Simulation summary

At the DFT-PBEsol level, LaYO3 (P3m1) (+1% biaxial strain in the (0001) plane) shows a calculated band-gap energy of 3.93 eV.
According to rev-vdW-DF2, Mo2SeTe3 (P3m1) (-2% uniaxial strain along [0001]) has a calculated band-gap energy of 0.44 eV.
At the GW (G0W0 from PBEsol) level, antifluorite Li2Te (Fm-3m) shows a calculated band-gap energy of 3.56 eV.
At the HSE06@PBE level, MgCdS2 (P3m1) shows a calculated band-gap energy of 2.83 eV.
According to DFT-PBEsol, SnGe5N8 (R-3m) has a calculated band-gap energy of 1.32 eV.
At the DFT (LDA) level, ZrTiO4 (Pmn2_1) shows a calculated band-gap energy of 3.25 eV. In the lab, ZrTiO4 (alloy, Pbcn) shows a band gap of 3.65 eV (diffuse reflectance at room temperature).
According to PBE0@PBE, NaYF4 (R-3m) (at 5 GPa) has a calculated band-gap energy of 10.29 eV.
According to DFT-r2SCAN, PbZnSe2 (I4/mcm) (on the lattice of PbZnTe2) has a calculated band-gap energy of 0.00 eV.